Computed values

LDA predicts that the (010) surface of magnesium zinc sulfide (MgZn2S3) [No. 8] (11.5 Å thick) has an electron affinity of 3.6 eV.

r2SCAN gives a two-dimensional crystal of molybdenum sulfide (MoS2) an electron affinity of 4.4 eV.

r2SCAN gives a two-dimensional crystal of SbI3 an electron affinity of 3.9 eV.

LDA predicts that a two-dimensional crystal of Ga2TeSe (remark: doubtful) has an electron affinity of 3.9 eV.

RPBE gives the (11-20) surface of indium aluminum arsenide (In4AlAs5) [No. 160] (4.3 Å thick) an electron affinity of 3.2 eV.

PBE0@PBE predicts that zinc-blende GaN(110) surface (4.8 Å thick) has an electron affinity of 3.7 eV. Experiment gives GaN (P63mc) an electron affinity of 4.11 eV (n-type).

PBEsol predicts that marcasite-type OsP2(010) surface (8.8 Å thick) has an electron affinity of 5.2 eV.

HSE06 gives a two-dimensional crystal of orthorhombic SnSe [No. 62] (3-layer-thick film) (remark: doubtful: the step to a band edge, which was taken from another method's bands, may not hold here) an electron affinity of 3.5 eV. When SnSe (orthorhombic (GeS-type, Pnma)) is measured, the electron affinity is 4.03 eV ((100) face, photoemission plus optical absorption).

r2SCAN predicts that Al3InAsSb3(11-20) surface [No. 160] (13.0 Å thick) has an electron affinity of 4.3 eV.

PBE+D3 gives the (110) surface of zinc-blende ZnSe [F-43m] (15.9 Å film) an electron affinity of 4.1 eV. Experimentally, it has an electron affinity of 4.12 eV ((110) face, photoemission ionisation energy minus band gap).

LDA gives Cd2STe(11-20) surface [No. 160] (6.7 Å thick) an electron affinity of 4.1 eV.

PBEsol gives orthorhombic perovskite SrSnO3(100) surface [No. 62] (11.6 Å thick) an electron affinity of 4.7 eV.

PBE gives the (110) surface of potassium selenide (K2Se3) [No. 36] (17.9 Å thick) an electron affinity of 3.4 eV.

PBEsol gives the (100) surface of Mg3F2Br4 [I4/mmm] (11.6 Å film) an electron affinity of 3.8 eV.

LDA predicts that the (11-20) surface of cadmium tin antimonide (CdSnSb2) [No. 156] (9.2 Å thick) has an electron affinity of 4.5 eV.

r2SCAN gives a two-dimensional crystal of GeSe an electron affinity of 3.3 eV.

SCAN gives a two-dimensional crystal of SnPS3 [No. 148] (1-layer-thick film) an electron affinity of 4.1 eV.

revPBE predicts that a two-dimensional crystal of Bi3SbSe3Te3 has an electron affinity of 4.7 eV.

PBE gives the (100) surface of Sc4YN5 [C2/m] (14.1 Å film) an electron affinity of 3.5 eV.

HSE06 gives a two-dimensional crystal of Sc2Ge2S5 an electron affinity of 4.8 eV.

HSEsol gives the (001) surface of SnOS [P213] (11.5 Å film) an electron affinity of 5.1 eV.

r2SCAN+rVV10 predicts that a two-dimensional crystal of tin hafnium oxide (SnHfO3) [No. 148] (2-layer-thick film) has an electron affinity of 2.5 eV.

r2SCAN gives the (11-20) surface of strontium silver arsenide (SrAgAs) [No. 194] (4.4 Å thick) an electron affinity of 3.0 eV.

PBE0@PBE gives a two-dimensional crystal of indium telluride (InTe) [No. 160] (2-layer-thick film) an electron affinity of 3.5 eV.